Calculated properties

Fe4Pt4Ni [No. 139] was studied in BEEF-vdW, where its density of electronic states g(E) within roughly 0.2 eV on either side of the Fermi level equals 1.022 states/eV per atom, its spin polarization near the Fermi level equals -58.00 % and its max. atomic spin moment ms equals 2.839 μB. Within HSE03, neutral V(In) in Cu3In2 [No. 164] (45-atom cell) (remark: doubtful) is found to have a density of electronic states g(E) within roughly 0.4 eV on either side of the Fermi level of 0.201 states/eV per atom. Within rev-vdW-DF2, arsenic(III) selenide [No. 12] is found to have a lattice parameter along the a axis of 13.44 Å, a b lattice parameter of 3.780 Å and a c-axis length of 9.403 Å. Measurements on it find a = 13.37, b = 3.73, c = 9.31 Å (powder, diffraction, on the paper's own axes). A (100) slab of SrCuPtGe2 [No. 119] (8.6 Å film) was studied in GGA-PBEsol, where its surface energy σ equals 1.0 J/m². Within GGA-PBEsol, a thin film exposing the (11-20) face of Sc4InAl (about 7 Å thick, with Ga for the outermost Al) is found to have an E_vac − EF of 3.8 eV. A (110) slab of Hf3Ru2Ir [No. 123] (9.2 Å film) was studied in rev-vdW-DF2, where its computed E_gap equals 0.0 eV. Within GGA-PBEsol, Co(Mg) in Mg2FeO4 [No. 141] (1 in 8) is found to have a density of electronic states g(E) within roughly 0.4 eV on either side of the Fermi level of 0.350 states/eV per atom, a spin polarization near the Fermi level of 94.95 %, a net spin magnetic moment per cell of 17 μB and a max. atomic spin moment ms of 3.255 μB. Zr2Pd9Cu [No. 123] was studied in GGA-PBEsol, where its density of electronic states g(E) within roughly 0.4 eV on either side of the Fermi level equals 0.641 states/eV per atom. Sc substituting for Ta in TaNb2W5 [I4/mmm] (1 in 4) was studied in r2SCAN+SOC, where its substitutional energy equals 1.5 eV. Within BEEF-vdW, Cd(In) in Hf6PdIn2 [No. 189] (1 in 6) (remark: doubtful: it includes the strain energy of another functional's geometry) is found to have a substitutional energy of 0.7 eV. K2MgZrSeS3 [Pm] was studied in QSGW, where its computed E_gap equals 2.6 eV. Au(Sn) in PbCl2-type tin dichloride (1 in 8) was studied in GGA-PBEsol, where its net spin magnetic moment per cell equals 1 μB and its max. atomic spin moment ms equals 0.366 μB. Within GAM, neutral V(In) (site 3 of 5) in In5Al3P8 [No. 8] (32-atom cell) (remark: doubtful: the moment doesn't fit the electron count, so bands are partly filled on this k-mesh) is found to have a net spin magnetic moment per cell of 1.226 μB and a max. atomic spin moment ms of 0.346 μB. Within HISS, a two-dimensional crystal of HfTa2Se6 [No. 12] (1 layer) is found to have a density of electronic states g(E) within roughly 0.2 eV on either side of the Fermi level of 0.393 states/eV per atom. Neutral V(H) in ScHCl [No. 166] (24-atom cell) was studied in rVV10, where its density of electronic states g(E) within roughly 0.4 eV on either side of the Fermi level equals 0.150 states/eV per atom. Within optB86b-vdW, a two-dimensional crystal of TaFeTe2 [No. 156] (2 layers) (remark: doubtful) is found to have an E_vac − EF of 4.5 eV. Within GGA-PBEsol, neutral V(P) (7-fold site) in Ca2Mg2CuP3 [No. 194] (48-atom cell, from the pure elements) is found to have a defect formation enthalpy ΔHf of 3.4 eV. Within r²SCAN, a neutral Al-on-Ir antisite in IrCu2Al3 [P4/mmm] (24-atom cell) is found to have a density of electronic states g(E) within roughly 0.4 eV on either side of the Fermi level of 0.249 states/eV per atom. Within PET-OMAD-S+D3(BJ) (machine-learned potential), neutral V(S) (site 1 of 3) in Sn5S6Se4 [No. 164] (45-atom cell, from the pure elements) is found to have a defect formation enthalpy ΔHf of 1.7 eV. Within HSE, a (010) slab of Fe2Pt3Al [No. 65] (17.5 Å film) is found to have a density of electronic states g(E) within roughly 0.2 eV on either side of the Fermi level of 0.235 states/eV per atom, a spin polarization near the Fermi level of -12.59 % and a max. atomic spin moment ms of 3.563 μB. Within HISS, a (110) slab of FrTlCl3 [No. 225] (7.8 Å film) is found to have a computed E_gap of 3.4 eV. Mo(Nb) in a sheet of PdNb2Te6 (1 in 6) was studied in r²SCAN, where its E_vac − EF equals 4.7 eV. Hg8SeS3Te4 [No. 5] was studied in GGA-PBEsol, where its ΔHf equals -0.2 eV per atom. Within PET-OMAD-S (machine-learned potential), the (010) surface of TiMo3 [Immm] (6.6 Å film) is found to have a surface energy σ of 2.8 J/m².